Simulation summary

Formula  Symmetry  Method  Remark  Result  measured
tetragonal Nb<sub>8</sub>Ru(332) surface  #139  r²SCAN  -  E<sub>surf</sub> 2.6 J/m^2  -
rhombohedral BaPb<sub>3</sub>Te<sub>4</sub>  #166  r²SCAN+rVV10  -  elastic shear modulus 24 GPa; E-modulus 59 GPa  -
cubic ZnMn<sub>2</sub>Te<sub>4</sub>  #227  r²SCAN  -  compression modulus 51 GPa  -
Nb6GaC4  Cmcm  r²SCAN  -  net magnetic moment μ 0.0 Bohr magnetons per atom  -
orthorhombic Cs<sub>2</sub>Ag<sub>2</sub>ZrSe<sub>4</sub>  #21  r²SCAN+rVV10  -  crystallographic density D<sub>x</sub> 5.24 g/cc; energy above the convex hull of competing phases -10 meV atom⁻¹; cohesive energy 3.90 eV per atom  -
monoclinic WAl<sub>4</sub>  #8  r²SCAN, for the best-conducting or the mean polarisation  above a zero of ε1 at 0.56 eV that is too damped to count  lowest plasmon excitation energy (polarization-averaged or polarized along the best-conducting direction) 18.62 eV  -
Al5Sb3Te3  Pmm2  HSE  -  computed bandgap energy 1.5 eV  -
Sr3SbBr3  Pm-3m  r²SCAN+rVV10  -  crystallographic density D<sub>x</sub> 3.98 g/cc; energy above the convex hull of competing phases 17 meV atom⁻¹; cohesive energy 3.89 eV per atom  -
alpha-Bi<sub>2</sub>Te<sub>3</sub>  -  r²SCAN+D4  -  compression modulus 27 GPa  bulk modulus = 32.5 GPa (alpha, rhombohedral tetradymite)
monoclinic GeCl<sub>4</sub>  #14  HSE  -  computed bandgap energy 5.6 eV  -
orthorhombic ZrMnFe(010) surface  #38  r²SCAN  -  E<sub>surf</sub> 2.2 J/m^2  -
trigonal Sc<sub>6</sub>Sn<sub>2</sub>O(0001) surface  #164  r²SCAN  -  E<sub>surf</sub> 1.1 J/m^2  -
GdFe4Ga8  I4/mmm  r²SCAN  -  volume per atom 15 Å³ per atom  -
brannerite-type ZnV<sub>2</sub>O<sub>6</sub>  -  HSE  -  computed bandgap energy 3.8 eV  band gap = 2.09 eV (powder, diffuse reflectance)
tetragonal Cu<sub>2</sub>MgSnTe<sub>4</sub>  #82  r²SCAN+rVV10  -  crystallographic density D<sub>x</sub> 5.49 g/cc; energy above the convex hull of competing phases 30 meV atom⁻¹; cohesive energy 3.28 eV per atom  -
Sc4CP2  R-3m  r²SCAN  -  volume per atom 19 Å³ per atom  -